Computed values

Task: estimate the PBEsol result for cubic lead zirconium oxide [Pm-3m].
Answer: calculated band gap 2.26 eV

Task: estimate the RPBE result for perovskite KNiF3 [Pm-3m] (+1.6% biaxial strain in the (001) plane, other dimensions held) (remark: doubtful).
Answer: calculated band gap 0.00 eV
When unstrained KNiF3 (cubic perovskite, Pm-3m) is measured, the band gap is 6.2 eV (approximate value).

Q: What does LDA give for CoAg [Pm-3m]?
A: The net magnetic moment is 0.81 μB per atom.

Task: estimate the PBEsol result for InAlAsP [Pmm2] (on the lattice of InGaAsP).
Answer: shear modulus (Hill average) 34.92 GPa and Young's modulus (Hill average) 89.94 GPa

Task: estimate the MACE-MPA-0 (machine-learned potential) result for ordered Ta0.5Nb1.5CN [Pmm2] (biaxially strained by -0.75% in the (100) plane).
Answer: energy relative to the unstrained cell 2.221 meV/atom and mean in-plane stress, positive in tension -4.309 GPa

Q: What does PBEsol give for ordered KCl0.5Br0.5 [R-3m] (constrained to the Tl2ClBr lattice)?
A: The lowest optical phonon at the zone centre (negative if imaginary) is 81.23 cm⁻¹, the mean electronic relative permittivity is 2.486, the long-wavelength refractive index (mean over directions) is 1.577 and the birefringence (extraordinary less ordinary index) is -0.003.

Task: estimate the r²SCAN result for beta-Si3N4 [P63/m] (+2.4% biaxial strain in the (0001) plane, other dimensions held).
Answer: mean electronic relative permittivity 4.088
Experimentally, unstrained Si3N4 (P63/m) has an electronic permittivity of 4.

Q: What does HSE06@PBE give for Si2GeN4 [P1]?
A: The calculated smallest direct gap is 5.316 eV.

Q: What does MACE-MPA-0 (machine-learned potential) give for CdSnO3 (cadmium metastannate) [R32]?
A: The shear modulus (Hill average) is 47.29 GPa, the Young's modulus (Hill average) is 127.3 GPa, the elastic constant C11 is 225.1 GPa, the elastic constant C12 is 132.6 GPa, the elastic constant C13 is 90.07 GPa and the elastic constant C33 is 186.3 GPa.

Q: What does LDA give for Li2FeNi3O8 [R-3m]?
A: The lattice constant a is 5.605 Å, the lattice constant c is 13.63 Å, the density is 5.019 g/cm³, the mean distance to the nearest neighbour is 1.873 Å, the shortest distance from O to its first shell of neighbours is 1.863 Å and the longest distance from O to its first shell of neighbours is 1.904 Å.

Q: What does r²SCAN give for InGaSe3 [C2/m] (constrained to the InGaS3 lattice)?
A: The mean distance to the nearest neighbour is 2.485 Å and the mean distance from the Se site to its first shell of neighbours is 2.519 Å.

Task: estimate the PET-MAD-S 1.6+D3(BJ) (machine-learned potential) result for ordered MgS0.5Te0.5 [P3m1].
Answer: shear modulus (Hill average) 18.08 GPa, Young's modulus (Hill average) 47.95 GPa, elastic constant C11 72.03 GPa, elastic constant C12 34.76 GPa, elastic constant C13 31.26 GPa and elastic constant C33 74.60 GPa

Q: What does LDA give for MoMn [Cmmm]?
A: The net magnetic moment is 0.55 μB per atom.

Task: estimate the Stillinger-Weber (force field) result for ordered ZnS0.5Se0.5 [P-4m2] (biaxially strained by +3% in the (100) plane).
Answer: energy relative to the unstrained cell 15.00 meV/atom and mean in-plane stress, positive in tension 3.688 GPa

Task: estimate the AM05 result for ordered Ga0.5Al0.5As [P3m1] (biaxially strained by -1% in the (0001) plane).
Answer: lowest optical phonon at the zone centre (negative if imaginary) 62.98 cm⁻¹

Q: What does LDA give for a nanosheet of V3GeSe8 (strained +1.2% along both in-plane axes)?
A: The largest spin moment on one atom is 0.010 μB.

Q: What does PBEsol give for a nanosheet of ordered In0.5Ga0.5S0.5Se0.5?
A: The electron affinity is 4.47 eV.

Task: estimate the r²SCAN result for SnGe2O6 [C2] (+2.4% biaxial strain in (001), no Poisson relaxation).
Answer: mean electron effective mass 0.41 electron masses

Q: What does PBEsol+D3(BJ) give for Li3SbO4 (lithium orthoantimonate) [P-43m]?
A: The volume is 19.0 Å³ per atom.
Experimentally, Li3SbO4 (P2/c) has a volume of 9.49 Å³/atom (293 K, diffraction).

Q: What does revPBE give for ordered Sc0.5In0.5N [R-3m]?
A: The calculated smallest direct gap is 2.638 eV.

Task: estimate the r2SCAN+rVV10 result for L12 NbRu3 [Pm-3m].
Answer: elastic constant C44 185.9 GPa, Poisson's ratio (Hill average) 0.296, longitudinal speed of sound in a polycrystal 6.507 km/s, transverse speed of sound in a polycrystal 3.502 km/s and elastic Debye temperature 477.8 K

Q: What does optB88-vdW give for SiO2 (silicon dioxide) [C2] (remark: doubtful)?
A: The hole mass (harmonic mean over directions) is 4.859 m_e.

Task: estimate the PBEsol result for YGa2AlN4 [Pm].
Answer: hole mass (harmonic mean over directions) 1.721 m_e

Task: estimate the HSE06 result for ordered PbHf0.5Ti0.5O3 [Imm2].
Answer: calculated band gap 3.80 eV

Task: estimate the WC result for rutile GeO2 [P42/mnm] (+4.5% shear strain between [100] and [001]).
Answer: calculated band gap 1.54 eV
As measured, unstrained GeO2 (rutile, P42/mnm) has a band gap of 4.6 eV (single crystal, spectroscopic ellipsometry).

Task: estimate the PBE+U result for Eu4Au9Hg13 [P-6m2].
Answer: net magnetic moment 1.09 μB per atom

Task: estimate the LDA (VWN) result for ordered KBeAs0.5Sb0.5 [P-6m2].
Answer: mean electron effective mass 0.45 electron masses

Task: estimate the LDA result for ScGd [Pm-3m] (remark: not the ground state).
Answer: net magnetic moment 3.55 μB per atom

Q: What does SevenNet-0 (machine-learned potential) give for SiGa [Fm-3m]?
A: The energy relative to the I-4m2 structure is -107.8 meV/atom.

Q: What does TPSS give for Ga7PAs5Sb [R3m] (remark: doubtful: it includes the strain energy of another functional's geometry)?
A: The formation energy is -0.29 eV per atom.

Task: estimate the PBEsol result for VFePd3Ni3 [P-4m2].
Answer: density 10.06 g/cm³, mean distance to the nearest neighbour 2.568 Å, lattice constant a 3.676 Å, lattice constant c 7.357 Å and mean distance from the V site to its 12 nearest neighbours 2.628 Å

Q: What does r²SCAN give for monoclinic RhBi2 (biaxially strained by +3% in the (001) plane)?
A: The lattice constant a is 7.164 Å, the lattice constant b is 7.072 Å, the lattice constant c is 6.947 Å, the density is 11.19 g/cm³, the mean distance to the nearest neighbour is 2.735 Å and the shortest distance from Rh to its first shell of neighbours is 2.708 Å.
When RhBi2 (monoclinic alpha phase, P21/c) is measured, a = 6.924, b = 6.795, c = 6.959 Å (single crystal, single-crystal X-ray diffraction, on the paper's own axes). When unstrained RhBi2 (α, P21/c) is measured, the density is 11.86 g/cm³ (pycnometric).